compound & space group & case & functional & result & measured \\
\hline
CaGeSi & Imma & - & PET-OMAD-S (machine-learned potential) & minimum optical phonon frequency ω_min at the Γ point (imaginary modes negative) 73.30 1/cm & - \\
ferroelectric orthorhombic zirconium oxide & - & - & DFT-PBEsol & minimum optical phonon frequency ω_min at the Γ point (imaginary modes negative) 124.4 1/cm; average ε∞ 5.523; directionally averaged long-wavelength refractive index 2.350 & ZrO2 (phase not stated): refractive index = 2.2 (mean index); ZrO2 (tetragonal, P42/nmc): electronic permittivity = 4.9 (orientation average) \\
Ga2CO & P-4m2 & - & DFT-PBEsol & minimum optical phonon frequency ω_min at the Γ point (imaginary modes negative) 170.2 1/cm; average κL at room temperature 28.92 W/m·K; lattice thermal conductivity κ⊥ (normal to c) at room temperature 32.75 W/m·K; c-axis lattice thermal conductivity at room temperature 21.27 W/m·K; orientation-averaged phonon thermal conductivity at room temperature for isotopically pure material 29.64 W/m·K & - \\
Al2Mg2S3Te2 & No. 164 & at 3 GPa & r2SCAN+D3(BJ) & minimum optical phonon frequency ω_min at the Γ point (imaginary modes negative) 38.41 1/cm & - \\
ScAgAlSn intermetallic & No. 47 & on the lattice of ScAgGaSn & DFT-HSE06 & minimum optical phonon frequency ω_min at the Γ point (imaginary modes negative) 58.29 1/cm & - \\
gamma-Si3N4 & Fd-3m & +4.5% uniaxial strain along [111] & DFT-r2SCAN & minimum optical phonon frequency ω_min at the Γ point (imaginary modes negative) 294.4 1/cm; average κL at room temperature 72.42 W/m·K; lattice thermal conductivity κ⊥ (normal to c) at room temperature 75.92 W/m·K; c-axis lattice thermal conductivity at room temperature 65.43 W/m·K; orientation-averaged phonon thermal conductivity at room temperature for isotopically pure material 73.91 W/m·K & unstrained Si3N4 (P63/m): thermal conductivity = 30 W/(m K) (ceramic, hot-pressed, average of commercial grades), thermal conductivity = 69 W/(m K) (in the basal plane, 300 K); unstrained Si3N4 (β, P63/m): thermal conductivity = 180 W/(m K) (single crystal, along c, single grain within a sintered ceramic, thermoreflectance microscopy) \\
ZrTiSe4 (zirconium titanium selenide) & No. 10 & - & r2SCAN+D3(BJ) & minimum optical phonon frequency ω_min at the Γ point (imaginary modes negative) 26.81 1/cm & - \\
AgBaNaSe4V & No. 82 & - & DFT-PBEsol & minimum optical phonon frequency ω_min at the Γ point (imaginary modes negative) 35.15 1/cm & - \\
WMo2Al intermetallic & No. 40 & - & PET-MAD-S 1.6 (machine-learned potential) & minimum optical phonon frequency ω_min at the Γ point (imaginary modes negative) 122.5 1/cm & - \\
quartz (silicon dioxide) & No. 154 & -1% biaxial strain in the (0001) plane & DFT-PBEsol & minimum optical phonon frequency ω_min at the Γ point (imaginary modes negative) 124.3 1/cm; average κL at room temperature 6.101 W/m·K; lattice thermal conductivity κ⊥ (normal to c) at room temperature 4.626 W/m·K; c-axis lattice thermal conductivity at room temperature 9.051 W/m·K; orientation-averaged phonon thermal conductivity at room temperature for isotopically pure material 6.114 W/m·K & unstrained SiO2 (P3121): thermal conductivity = 10.4 W/(m K) (single crystal, along c, 300 K, TPRC recommended value from compiled measurements); unstrained SiO2 (low-quartz, P3121): thermal conductivity = 7.6 W/(m K) (298 K, average over crystal directions); unstrained SiO2 (α-quartz, P3121): thermal conductivity = 6.8 W/(m K) (single crystal, in the basal plane, 273 K) \\
magnesium metagermanate & No. 11 & - & SevenNet-0+D3(BJ) (machine-learned potential) & minimum optical phonon frequency ω_min at the Γ point (imaginary modes negative) 82.40 1/cm & - \\
In2GaAlP4 (indium gallium aluminum phosphide) & No. 115 & - & PET-OMat-S+D3(BJ) (machine-learned potential) & minimum optical phonon frequency ω_min at the Γ point (imaginary modes negative) 58.88 1/cm; average κL at room temperature 35.14 W/m·K; lattice thermal conductivity κ⊥ (normal to c) at room temperature 38.86 W/m·K; c-axis lattice thermal conductivity at room temperature 27.70 W/m·K; orientation-averaged phonon thermal conductivity at room temperature for isotopically pure material 35.51 W/m·K & - \\
LaYMo2N6 (lanthanum yttrium molybdenum nitride) & No. 6 & -1.2% uniaxial strain along [001] & DFT-r2SCAN & minimum optical phonon frequency ω_min at the Γ point (imaginary modes negative) 53.63 1/cm; average ε∞ 7.232; directionally averaged long-wavelength refractive index 2.689 & - \\
La5NaS8 & I-4 & - & DFT-r2SCAN & minimum optical phonon frequency ω_min at the Γ point (imaginary modes negative) 77.11 1/cm; average ε∞ 6.801; directionally averaged long-wavelength refractive index 2.608; birefringence Δn (ne − no) 0.023 & - \\
S2Se2Sn7Te3 & No. 12 & - & DFT-r2SCAN & minimum optical phonon frequency ω_min at the Γ point (imaginary modes negative) -72.01 1/cm & - \\
RbNa2H3 (rubidium sodium hydride) & No. 71 & - & DFT-PBEsol & minimum optical phonon frequency ω_min at the Γ point (imaginary modes negative) 74.04 1/cm; average ε∞ 3.099; directionally averaged long-wavelength refractive index 1.760 & - \\
MgCd2ZnSe4 (magnesium cadmium zinc selenide) & No. 156 & - & PET-MAD-S 1.6 (machine-learned potential) & minimum optical phonon frequency ω_min at the Γ point (imaginary modes negative) 31.46 1/cm; average κL at room temperature 4.962 W/m·K; lattice thermal conductivity κ⊥ (normal to c) at room temperature 5.421 W/m·K; c-axis lattice thermal conductivity at room temperature 4.044 W/m·K; orientation-averaged phonon thermal conductivity at room temperature for isotopically pure material 5.105 W/m·K & - \\
C38-type AlGeMn & - & - & DFT-r2SCAN & minimum optical phonon frequency ω_min at the Γ point (imaginary modes negative) -72.65 1/cm & - \\
NiAlGa intermetallic & No. 38 & on the lattice of NiZnGa & DFT-PBEsol & minimum optical phonon frequency ω_min at the Γ point (imaginary modes negative) 83.07 1/cm & - \\
Ta6O (tantalum oxide) & No. 12 & - & DFT-r2SCAN & minimum optical phonon frequency ω_min at the Γ point (imaginary modes negative) 98.67 1/cm & - \\
ZnAl2SeTe3 & P1 & -2.25% uniaxial strain along [001] & DFT-r2SCAN & minimum optical phonon frequency ω_min at the Γ point (imaginary modes negative) 65.97 1/cm; average ε∞ 6.942; directionally averaged long-wavelength refractive index 2.635 & - \\
SrPdF6 & Fm-3m & +1% biaxial strain in the (001) plane & DFT-PBEsol & minimum optical phonon frequency ω_min at the Γ point (imaginary modes negative) -27.76 1/cm; average ε∞ 2.252; directionally averaged long-wavelength refractive index 1.501; birefringence Δn (ne − no) 0.002 & - \\
tetrafluoroethene & No. 14 & - & DFT (LDA) & minimum optical phonon frequency ω_min at the Γ point (imaginary modes negative) 66.56 1/cm & - \\
AuYTe2 (gold yttrium telluride) & No. 160 & - & rVV10 & minimum optical phonon frequency ω_min at the Γ point (imaginary modes negative) 13.19 1/cm & - \\
Rb2CuAuC4 & Pmmm & at 1 GPa & DFT-r2SCAN & minimum optical phonon frequency ω_min at the Γ point (imaginary modes negative) 26.12 1/cm & - \\
CoGaS & Pmn21 & - & PET-OMat-S (machine-learned potential) & minimum optical phonon frequency ω_min at the Γ point (imaginary modes negative) 87.28 1/cm & - \\
CrB-type zirconium monosilicide & - & +2.4% uniaxial strain along [010] & DFT-r2SCAN & minimum optical phonon frequency ω_min at the Γ point (imaginary modes negative) 158.9 1/cm & - \\
O4SiSn & No. 82 & at 5 GPa & DFT-PBEsol & minimum optical phonon frequency ω_min at the Γ point (imaginary modes negative) 126.7 1/cm & - \\
La2Ag3AuSi4 & C222 & - & DFT-r2SCAN & minimum optical phonon frequency ω_min at the Γ point (imaginary modes negative) 70.92 1/cm & - \\
CdCo2P2 & I4/mmm & - & DFT-r2SCAN & minimum optical phonon frequency ω_min at the Γ point (imaginary modes negative) 116.3 1/cm & - \\
Mg3Y2Sc intermetallic & No. 123 & - & WC & minimum optical phonon frequency ω_min at the Γ point (imaginary modes negative) 93.78 1/cm & - \\
PtAlGe & F-43m & - & DFT-HSE06 & minimum optical phonon frequency ω_min at the Γ point (imaginary modes negative) 169.6 1/cm & - \\